compound; space group; case; method; remark; longitudinal acoustic velocity (polycrystalline average) [km s⁻¹]; polycrystalline shear wave velocity [km s⁻¹]; Debye temperature (elastic) [K]; measured
CsCl-type CoHf; -; -; PBE; -; 4.291; 2.219; 295.0; -
zinc-blende ZnSe; F-43m; -; MACE-MPA-0 (machine-learned potential); -; 4.290; 2.287; 264.7; longitudinal speed of sound 4.37 km/s, transverse speed of sound 2.46 km/s, Debye temperature 276 K (calorimetric, T→0 limit from published cryogenic heat capacities)
Ag3Mg; Pm-3m, #221; same cell size and shape as MgPd3; CHGNet 0.3.0 (machine-learned potential); -; 4.620; 1.880; 253.1; -
zirconium(IV) carbide; Fm-3m, #225; same cell size and shape as TaC; PET-OMAD-S (machine-learned potential); -; 9.411; 5.160; 771.5; unstrained ZrC (NaCl type, Fm-3m): Debye temperature 649 K (calorimetric)
InAlV6; Pm-3, #200; -; SevenNet-l3i5 (machine-learned potential); -; 5.287; 2.046; 280.9; -
Ga4AlAs5; I-4, #82; -; r2SCAN; -; 5.242; 3.081; 358.6; -
titanium(IV) carbide; Fm-3m, #225; same cell size and shape as HfC; MACE-MPA-0 (machine-learned potential); -; 8.296; 5.538; 775.1; -
GaAs; Pa-3; on the lattice of InAs; LDA; doubtful: the k-mesh, or the interpolation on it, may be too coarse; 3.432; 2.218; 249.0; "unstrained GaAs (F-43m): longitudinal speed of sound 5.15 km/s (acoustic velocity for backward Brillouin scattering), transverse speed of sound 3.35 km/s (300 K); unstrained GaAs (zincblende, F-43m): Debye temperature 355 K"
W2NbTa; F-43m, #216; -; SevenNet-0 (machine-learned potential); -; 4.593; 1.617; 212.6; -
δ-niobium(III) nitride; -; same cell size and shape as HfN; PET-OMat-S (machine-learned potential); -; 6.630; 3.213; 474.2; "unstrained NbN (Fm-3m): Debye temperature 363 K (calorimetric, heat capacity); unstrained NbN (hexagonal epsilon-NbN, P63/mmc): longitudinal speed of sound 8.77 km/s (ceramic, 300 K, ultrasonic interferometry), transverse speed of sound 4.91 km/s (ceramic, 300 K, ultrasonic interferometry)"
AlOsBa2O6; Fm-3m, #225; -; r2SCAN; not the ground state; 6.325; 3.581; 512.4; -
PdTe2; Pa-3; -; rVV10; -; 3.602; 1.704; 193.1; PdTe2 (layered transition metal dichalcogenide, P-3m1): Debye temperature 212 K (single crystal, calorimetric, relaxation calorimetry)
TiCo; Pm-3m, #221; -; AM05; doubtful; 6.095; 2.573; 371.9; Debye temperature 400 K (from elastic constants, quoted from Siethoff)
MoO3; Pm-3m; -; PBE; -; 9.144; 5.109; 704.1; MoO3 (Pnma): Debye temperature 340 K (calorimetric, specific heat)
AlAg2Li; Fm-3m, #225; -; PET-OMat-S (machine-learned potential); -; 4.239; 2.300; 303.7; -
Ti2CaBaO6; Fm-3m, #225; same cell size and shape as BaSrTi2O6; MACE-MPA-0+D3(BJ) (machine-learned potential); -; 7.978; 4.641; 661.3; -